Within r2SCAN, TiSiP in P4/nmm (+0.5% uniaxial deformation along [110]) is found to have a mean transverse strain ε$_{trans}$ of -0.068 %.

Within MVS, strontium yttrium ruthenate in P4/mmm is found to have a maximum local spin moment of 2.099 μ_B. Experimentally, Sr2YRuO6 (ordered perovskite) has an ordered moment of 1.85 μB (for Ru, bulk, Type I antiferromagnetic).

Cu2HgGeSeS2Te in Cm was studied in PBEsol, where its Debye temperature Θ$_{D}$ from the average sound velocity equals 232.3 K.

hexagonal LiO in P63/mmc (+1.5% uniaxial strain along [1-100], other dimensions held) was studied in r2SCAN, where its strong-absorption onset (α = 10 μm⁻¹) equals 4.854 eV, its spectral reflectance at 589 nm equals 7.828 %, its index of refraction at 589 nm equals 1.777, its Im(ñ) at 589 nm equals 0.000, its index of refraction at 193 nm equals 1.518 and its Im(ñ) at 193 nm equals 0.158.

LiCa$_{2}$AgCl$_{6}$ in R3 was studied in HSEsol, where its computed lowest direct band-gap energy E$_{dir}$ equals 5.120 eV and its median optical transition energy equals 10.62 eV.

Within PBEsol, Pb$_{9}$SnBi$_{2}$ in P4/mmm (remark: doubtful: the k-mesh, or the interpolation on it, may be too coarse) is found to have a near-Fermi-level density of states (DOS, window half-width ≈ 0.4 eV) of 0.501 states/eV per atom.

Within r²SCAN+SOC, Ba6Zn2HgIn3 in Immm (+2.25% shear strain between [010] and [100]) is found to have a computed VBM–CBM gap of 0.00 eV.

Within MACE-MPA-0 (machine-learned potential), B1 barium sulfide is found to have a mean atomic volume of 33.8 Å³/atom. Measurements on it find a volume of 32.58 Å³/atom (diffraction).

Within r2SCAN, tin carbide in P6$_{3}$mc (-1.6% uniaxial deformation along [11$\bar{2}$0]) is found to have a CBM effective mass of 0.10 m0.

Within DD-r²SCANH, calcium metaborate in Cccm is found to have a computed lowest direct band-gap energy E$_{dir}$ of 9.252 eV and a median optical transition energy of 17.65 eV.

Within rVV10, C$_{12}$H$_{10}$N$_{2}$Te$_{2}$ in P1 (remark: doubtful) is found to have a reciprocal of the direction-averaged inverse hole effective mass of 4.946 m0.

Within PBEsol, Ba3CoNb2O9 in P-3m1 (+4.5% shear strain between [0001] and [11-20]) is found to have a ⟨d$_{NN}$⟩ of 2.134 Å, a shortest Nb–neighbor distance in the first coordination shell of 1.925 Å and a d$_{max}$ from Nb to its first coordination shell of 2.097 Å.

Within PBEsol+DMFT, Hf3Pd2Sn3 in P-62m is found to have a largest screened d-shell local moment in the paramagnetic phase of 0.000 μ_B, a max. instantaneous d moment of 0.787 μ_B and a quasiparticle mass renormalization of 1.006.

Within PET-OMAD-S (machine-learned potential), Cu2GaAlSe4 in Aem2 is found to have an enthalpy of formation of -0.49 eV/atom.

Within PET-OMat-S (machine-learned potential), ordered NaZnGe$_{0.5}$Sn$_{0.5}$ in P$\bar{6}$m2 is found to have an enthalpy of formation of -0.07 eV/atom.

Within r²SCAN+rVV10, SnGe$_{2}$C in P3m1 is found to have an enthalpy of formation of 1.12 eV/atom.

scandium(III) telluride in Fddd (shear strain of +1.2% between the [100] and [001] directions) was studied in PBEsol, where its computed VBM–CBM gap equals 0.00 eV.

diplatinum silicide in Fm$\bar{3}$m was studied in PBEsol, where its mean atomic volume equals 15.2 Å³/atom. Experiment gives Pt2Si (I4/mmm) a volume of 15.49 Å³/atom (diffraction).

Within r2SCAN, NaAlSiS$_{4}$ in I$\bar{4}$ is found to have a mean atomic volume of 23.5 Å³/atom.

Within HSE06, NbZrAl$_{4}$ in F$\bar{4}$3m is found to have a computed VBM–CBM gap of 0.00 eV.

Within r2SCAN, Ta$_{3}$TiC$_{2}$Ge$_{2}$ in P3m1 is found to have a theoretical density of 11.32 g/cm^3, a ⟨d$_{NN}$⟩ of 2.309 Å, a unit-cell edge length a of 3.194 Å, a lattice parameter c of 12.61 Å and a mean distance between the tantalum site and the 3 closest atoms of 2.191 Å.

IrRhNi4Al6 in I4mm was studied in HSE06, where its enthalpy of formation equals -0.87 eV/atom.

Within HSE06, molybdenum diarsenide in Cmc2$_{1}$ (+2% biaxial strain parallel to (001), zero out-of-plane strain) is found to have a computed VBM–CBM gap of 0.00 eV. As measured, unstrained MoAs2 (C2/m) has a band gap of 0 eV (a metal, no gap).

Ge2Si3C7 in Amm2 (at 3 GPa) was studied in r²SCAN+rVV10 (remark: doubtful: the result may have an error that comes from the set-up or the analysis), where its d$_{max}$ from Ge to its first coordination shell equals 1.854 Å.

Within rVV10, C$_{3}$H$_{6}$N$_{6}$O$_{5}$ in P2$_{1}$/c (6 GPa) is found to have a mean atomic volume of 8.1 Å³/atom. As measured, C3H6N6O5 (P21/c) at ambient pressure has a volume of 9.64 Å³/atom (173 K, diffraction).

Within r²SCAN+D3(BJ), C$_{7}$H$_{3}$F$_{2}$As in P2$_{1}$/m is found to have a mean atomic volume of 13.3 Å³/atom.

RuCo$_{2}$AlC in P4/mmm was studied in PBEsol, where its near-Fermi-level density of states (DOS, window half-width ≈ 0.2 eV) equals 0.554 states/eV per atom, its near-E$_{F}$ spin polarization equals -8.66 %, its Hill-averaged shear modulus G$_{H}$ equals 139.2 GPa, its E$_{Hill}$ equals 353.9 GPa, its elastic constant C$_{11}$ equals 484.8 GPa and its elastic constant C$_{12}$ equals 135.9 GPa.

YSc2Ga3N6 in Cm was studied in HSE06, where its computed VBM–CBM gap equals 2.14 eV.

MgMn$_{2}$SSe$_{2}$ in Imm2 was studied in HSE06 (remark: not the ground state), where its mean atomic volume equals 25.1 Å³/atom.

Cu$_{6}$PbWTe$_{8}$ in F$\bar{4}$3m was studied in r2SCAN, where its mean atomic volume equals 27.7 Å³/atom.

Within WC, Ta$_{3}$Si$_{4}$Ge$_{2}$ in C2 is found to have a near-Fermi-level density of states (DOS, window half-width ≈ 0.2 eV) of 0.365 states/eV per atom.

Within PET-OMat-S (machine-learned potential), cesium sodium scandium chloride double perovskite (fixed Cs$_{2}$NaTbCl$_{6}$ cell) is found to have a Hill-averaged shear modulus G$_{H}$ of 7.25 GPa, an E$_{Hill}$ of 18.13 GPa, an elastic constant C$_{11}$ of 20.43 GPa, an elastic constant C$_{12}$ of 7.95 GPa, an elastic constant C$_{44}$ of 8.01 GPa and an isotropic Poisson ratio (VRH) of 0.251.